[DFT (PBE)] tetragonal TiH2(101) surface, 7.6 Å thick: z_max − z_min of the slab's atomic positions = 6.732 Å, shortest nearest-neighbor distance = 1.875 Å
[r2SCAN+D3(BJ)] WTe2 (Pmn21), sheet, 2 layers: E_vac − EF = 4.62 eV; vs experimental value: WTe2 (Pmn21): work function = 4.9 eV ((001) face, laser ARPES)
[DFT (PBEsol)] ZnAuGe2(010) surface (Pmn21, no. 31), 13.0 Å thick: E_vac − EF = 4.37 eV
[DFT (PBEsol)] cuprite-type Ag2O, O-site H, site fraction 1/8 (remark: doubtful): substitution energy E_sub = 0.77 eV
[HSE06 hybrid DFT] ordered Cd0.5Hg0.5S0.5Te0.5(11-20) surface (P3m1, no. 156), 8.7 Å thick: E_vac − E_CBM = 3.82 eV
[DFT-LDA] Li2TaNbO6 (R3), neutral Li-on-Nb antisite, 40-atom cell, from the pure elements (remark: doubtful: it includes the strain energy of another functional's geometry): defect formation energy = 12.84 eV
[DFT-LDA] GeSi2N4(010) surface (P21/m, no. 11), 5.9 Å thick: surface energy = 2.74 J m-2
[WC] B2 PtAl (Pm-3m, no. 221): D(E) averaged from about 0.2 eV below to about 0.2 eV above EF = 0.345 states/eV per atom